First-principles data

DFT-PBEsol predicts that InMnO3 in P63/mmc (spins ferromagnetic) has a V/N of 11.5 Å³ per atom.

DFT-PBEsol predicts that cadmium telluride (CdTe) in P6_3/mmc, No. 194 has a ΔE_f of -0.23 eV/atom. Experiment gives CdTe (zincblende, F-43m) a formation enthalpy of -22.1 kcal/mol.

MACE-MPA-0 (machine-learned potential) predicts that MgZn2O3 in Cm has a ΔE relative to the Imm2 configuration of -0.872 meV/atom.

DFT (LDA) predicts that 33R-silicon carbide in R3m, No. 160 has a V/N of 10.2 Å³ per atom. In the lab, SiC (P3m1) shows a volume of 10.35 Å³/atom (diffraction).

DFT-PBE predicts that sodium metathioborate (NaBS2) in R3m, No. 160 (remark: doubtful) has a hole effective mass (harmonic mean over directions) of 0.668 m_0.

DFT-PBEsol gives a 2D form of Cd2PCl (in-plane uniaxial ε = +1.6%, ⊥ shortest lattice translation) a theoretical band gap E_g of 0.00 eV.

SevenNet-l3i5 (machine-learned potential) predicts that HfMoCSi in R3m, No. 160 has a lowest q = 0 optical phonon frequency ν_opt (minus sign if imaginary) of 132.1 cm^-1.

MACE-MPA-0 (machine-learned potential) predicts that SrCaRu2O6 in Amm2, No. 38 (uniaxially strained by -1% along [010]) has a strain energy E_s of 0.855 meV/atom and a σ (uniaxial, tension positive) of -2.234 GPa.

HSE06@PBE gives hexagonal InGaO3 in P63/mmc (+2% biaxial strain in the (0001) plane, other dimensions held) a theoretical E_g^dir of 3.019 eV. When unstrained InGaO3 (β-Ga2O3 type, C2/m) is measured, the band gap is 3.3 eV (approximate).

PBEsol+U predicts that KLaTi2O6 in I-42m, No. 121 (ε = +2% along [001], all other strain components zero) has a strain energy E_s of 4.693 meV/atom and a σ (uniaxial, tension positive) of 6.094 GPa.

DFT-PBE predicts that Ca2FeNbO6 in P4/mmm has a V/N of 12.1 Å³ per atom.

AM05 predicts that InHgH2O2 in C2, No. 5 has a theoretical band gap E_g of 0.00 eV.

DFT-PBEsol gives GaAlS3 in Cm, No. 8 an electron band mass of 0.56 m_0.

HSEsol gives Sc2O2Se in I-4m2, No. 119 a theoretical E_g^dir of 1.812 eV.

DFT-PBE predicts that Fe2NiAu3 in Fd-3m, No. 227 has an a-axis length of 11.28 Å.

rigid-ion Morse (force field) predicts that Mg2Zn3O5 in Imm2, No. 44 has a lowest q = 0 optical phonon frequency ν_opt (minus sign if imaginary) of 79.45 cm^-1.

DFT-PBE predicts that a sheet of NbWTe4 has a work function φ of 4.90 eV.

DFT-PBEsol gives Co4TiZrSi4 in C2/m a V/N of 12.8 Å³ per atom.

DFT-PBEsol gives Rb2VCS in P-6m2, No. 187 a net magnetic moment μ of 0.31 μB/atom.

DFT-r2SCAN gives HfB in Fm-3m (on the lattice of HfC) a Voigt-Reuss-Hill Poisson ratio ν_VRH of 0.305, a polycrystalline longitudinal elastic wave velocity v_l of 5.930 km s⁻¹, a polycrystalline shear wave velocity of 3.138 km s⁻¹ and a θ_D from elastic constants of 450.7 K.

DFT-PBE predicts that scandium tantalate (ScTaO4) in P2_1, No. 4 has an electron band mass of 2.28 m_0.

DFT-PBEsol predicts that tantalum phosphide (TaP) in I4_1md, No. 109 has a lowest q = 0 optical phonon frequency ν_opt (minus sign if imaginary) of 143.8 cm^-1.

DFT-PBE predicts that TiSi3Ge4 in P-43m, No. 215 has a lowest q = 0 optical phonon frequency ν_opt (minus sign if imaginary) of 76.90 cm^-1.

DFT-r2SCAN gives Zn2SeTe in P3m1 a V/N of 25.4 Å³ per atom.

PBE+D3 gives lithium metaarsenate (LiAsO3) in R3m, No. 160 a lowest q = 0 optical phonon frequency ν_opt (minus sign if imaginary) of -123.5 cm^-1.

MACE-MPA-0 (machine-learned potential) predicts that lithium oxide (Li2O) in Pn-3m, No. 224 (remark: without LO-TO splitting) has a highest Γ-point phonon frequency of 719 cm^-1. When Li2O (antifluorite, Fm-3m) is measured, the highest zone-centre phonon is 520 cm⁻¹ (powder, Raman spectroscopy).

MACE-MPA-0 (machine-learned potential) gives TiRuIrAl in P4mm, No. 99 ((110)-plane biaxial strain: +3.6%) a strain energy E_s of 43.45 meV/atom and a mean in-plane normal stress in the tension-positive convention of 12.34 GPa.

DFT (LDA) gives In5AlP4As2 in P3m1, No. 156 an electron band mass of 0.04 m_0.

DFT-PBEsol predicts that YAlN2 in P4/mmm, No. 123 (constrained to the YScN2 lattice) has a lowest q = 0 optical phonon frequency ν_opt (minus sign if imaginary) of -323.1 cm^-1.

PBE+D3(BJ) gives Mo2S3Se in C2/m (-0.8% biaxial strain in the (100) plane) a hole effective mass (harmonic mean over directions) of 0.847 m_0, a strain energy E_s of 2.082 meV/atom and a mean in-plane normal stress in the tension-positive convention of -2.175 GPa.

DFT-PBE gives Co in Fm-3m (remark: doubtful) a V/N of 10.3 Å³ per atom. Experiment gives it a volume of 11.13 Å³/atom (diffraction).

DFT-PBE gives monoclinic Li2ZrO3 in C2/c (-1% biaxial strain in the (001) plane) an a-axis length of 5.400 Å, a unit-cell parameter b of 8.985 Å, a c-axis lattice parameter of 5.454 Å, a calculated density of 4.150 g/cm³, a mean distance to the closest neighbouring atom of 2.077 Å and a shortest Li–neighbor distance in the first coordination shell of 2.053 Å. As measured, Li2ZrO3 (C2/c) has a = 5.422, b = 9.022, c = 5.419 Å (neutron powder diffraction, on the paper's own axes). As measured, unstrained Li2ZrO3 (C2/c) has a density of 4.15 g/cm³.